Simulation summary

When In3P2As (Imm2) is calculated with GW (G0W0 from PBE), the computed smallest direct gap is 0.815 eV.
We ran PBE+D3 on Mg4SeTe3 (P-4m2) and found that its direction-averaged hole mass m_h (harmonic mean) is 0.427 m0.
When VSnS4 (C2/m) (ε_[001] = +1.6%, uniaxial) is calculated with PBE+D3(BJ), the longest V bond length in the first coordination shell is 2.397 Å and the average transverse strain is -0.601 %.
We ran PBEsol on Hf2ZrTi2O10 (R3m) and found that its formation enthalpy is -3.3 eV/atom.
When GeSiO4 (Cmmm) ((001) biaxial strain, ε = +1%) is calculated with GW (G0W0 from PBEsol), the computed E_g is 5.4 eV.
When cubic LaAlO3 (Pm-3m) ((111) biaxial strain, ε = +2%) is calculated with PET-OMat-S (machine-learned potential), the E_strain is 11.53 meV/atom and the average in-plane stress (tensile positive) is 8.074 GPa.
We ran SevenNet-l3i5 (machine-learned potential) on IrRh2NiAl4 (Pmm2) and found that its average volume per atom is 13 Å^3/atom.
When HfSiO4 (Cmmm) ((001) biaxial strain, ε = -1.2%) is calculated with GW (G0W0 from PBE), the computed smallest direct gap is 3.797 eV.
We ran PBE on PrMn8Co4 (I4/mmm) and found that its formation enthalpy is 0.0 eV/atom.
When PdPtNi (P3m1) is calculated with PBEsol, the Drude ħω_p (c-axis component) is 6.139 eV, the product of resistivity and electron mean free path, averaged over directions is 5.158 10⁻¹⁶ Ω m², the resistivity–mean free path product in the basal plane is 4.749 10⁻¹⁶ Ω m² and the ρλ product along [001] is 6.231 10⁻¹⁶ Ω m².
When CuSbSeTe (P3m1) is calculated with PBE, the calculated density is 6.236 g cm⁻³, the average nearest-neighbor distance ⟨d_NN⟩ is 2.643 Å, the unit cell dimension a is 4.183 Å, the c-axis length is 6.886 Å and the ⟨d_NN⟩ (Cu site, 8-fold coordination) is 3.066 Å.
We ran MACE-MPA-0 (machine-learned potential) on NaCu4Bi2 (R-3m) (remark: doubtful: it relaxed to a cell whose proportions differ from the given one's by over 8%; without LO-TO splitting) and found that its ω_max(Γ) is 180 cm⁻¹.
We ran LDA on InAlNSb (R3m) and found that its average volume per atom is 21 Å^3/atom.
When GaAl2Sb2As (Imm2) ((001) biaxial strain, ε_∥ = +1.5%, ε_⊥ = 0) is calculated with r2SCAN, the average nearest-neighbor distance ⟨d_NN⟩ is 2.561 Å, the smallest first-neighbour distance of gallium is 2.558 Å and the longest Ga bond length in the first coordination shell is 2.677 Å.
We ran SevenNet-0+D3(BJ) (machine-learned potential) on KNbO3 (Pm-3m) and found that its average volume per atom is 13 Å^3/atom. Measurements on KNbO3 (P4mm) find a volume of 12.98 Å³/atom (diffraction).
We ran PBE on VMoN2 (P-3m1) and found that its density of states within about 0.2 eV of the Fermi energy is 0.490 states/eV per atom and its average Fermi velocity is 4.782 10⁵ m/s.